Calculated properties

formula, symmetry, system, lab value, theory, remark, result
rhombohedral GeTeF6, "R-3, rhombohedral", at 15 gigapascals, -, DFT-PBEsol, -, atomic volume 12.4 Å^3/atom
stannite Cu2HgSnS4, -, -3% uniaxial strain parallel to [100], "unstrained Cu2HgSnS4 (I-42m): band gap = 0.83 eV (powder, UV/Vis/NIR diffuse reflectance)", GAM, doubtful: so small a gap may close between the k-points, theoretical energy band gap 0.05 eV
Ca3HfZrO7, I4mm, -, -, GW (G0W0 from HSE06), -, theoretical direct band gap 5.866 eV
orthorhombic Au4AgGa, "Cmmm, orthorhombic", -, -, HISS, -, theoretical energy band gap 0.00 eV
orthorhombic Cu3VSe2Te2, "Cmm2, orthorhombic", P1 site ordering, -, DFT-PBEsol, -, atomic volume 22.8 Å^3/atom
Pd3Au3In2, Pmmm, -0.5% uniaxial strain along [001], -, DFT-r2SCAN, -, distance from palladium to the furthest atom in its first coordination sphere 2.928 Å; mean strain normal to the load axis 0.213 %
monoclinic In3Al3S2Te4, "Cm, monoclinic", -, -, MACE-MPA-0+D3(BJ) (machine-learned potential), -, atomic volume 30.8 Å^3/atom
orthorhombic CoPtNi2Si5, "Imm2, orthorhombic", -, -, DFT-r2SCAN, -, atomic volume 13.3 Å^3/atom
orthorhombic ZnGaF5, "Immm, orthorhombic", -3% uniaxial strain parallel to [100], -, DFT-r2SCAN, -, electron band mass 0.45 m_e
cubic CoNi3S4, "P-43m, cubic", -, -, PET-OMat-S (machine-learned potential), -, heat of formation -0.36 eV/atom
rhombohedral SiCl3, "R-3, rhombohedral", -, -, r²SCAN+D3(BJ), -, atomic volume 28.3 Å^3/atom
monoclinic HfTi2Se6, "C2/m, monoclinic", -1.6% biaxial strain parallel to (001), -, PBEsol+DMFT, -, largest long-lived d-shell local moment in the paramagnetic state 0.072 μ_B; max. instantaneous d moment 1.476 μ_B; quasiparticle mass renormalization 1.112
rhombohedral W2RuCo3, "R-3m, rhombohedral", -, -, DFT-r2SCAN, -, crystallographic density D_x 13.87 g/cc; mean nearest-neighbour distance 2.497 Å; lattice parameter along the a axis 4.694 Å; lattice parameter c 12.15 Å; mean bond length between the W site and its 16 nearest neighbours 2.838 Å
rhombohedral Pb2Hg2SSe3, "R3m, rhombohedral", -, -, HISS+SOC, -, theoretical direct band gap 1.249 eV
tetragonal Co5PtCu, "I4mm, tetragonal", "[110], [001] shear strain component = +2.25%", -, DFT-r2SCAN, -, magnetic moment per atom 1.39 Bohr magnetons per atom
monoclinic NiCu6, "C2/m, monoclinic", +0.75% uniaxial strain parallel to [010], -, r²SCAN+rVV10, -, D(E) averaged from about 0.2 eV below to about 0.2 eV above E_F 0.411 states/eV per atom; elastic strain energy 0.290 meV atom⁻¹; uniaxial stress (tension positive) 1.074 GPa